Computed values

[r²SCAN] Ba2Ni3 [P-3m1, trigonal] (remark: the magnetic order is undecided): net moment = 0.09 μB per atom
[r2SCAN+rVV10] Ag3GaSnO5 [C2/m, monoclinic]: net moment = 0.00 μB per atom
[r2SCAN+U] TaMo2O6 [P4_2nm, tetragonal]: volume = 11.8 Å³ per atom
[r²SCAN] Er2Y2Fe2NiCuC4 [P-4m2, tetragonal], (1 0 2) surface plane (remark: perhaps lowered by a distortion): surface energy = 2.00 J/m²
[r2SCAN+rVV10] BaCN2 (barium cyanamide) [R-3c, rhombohedral]: bulk modulus = 41 GPa [measured: BaCN2 (tetragonal, I4/mcm): bulk modulus 69 GPa (powder, 300 K, high-pressure synchrotron X-ray diffraction in diamond anvil cell)]
[r²SCAN] La2Fe3O7 [P2_1, monoclinic], (0 0 1) surface plane: surface energy = 0.95 J/m²
[r²SCAN] CaMg3Nb5 [P4/nmm, tetragonal]: energy of formation = 0.02 eV per atom
[r²SCAN] Mn3Fe [Immm, orthorhombic]: shear modulus = 76 GPa, Young's modulus = 178 GPa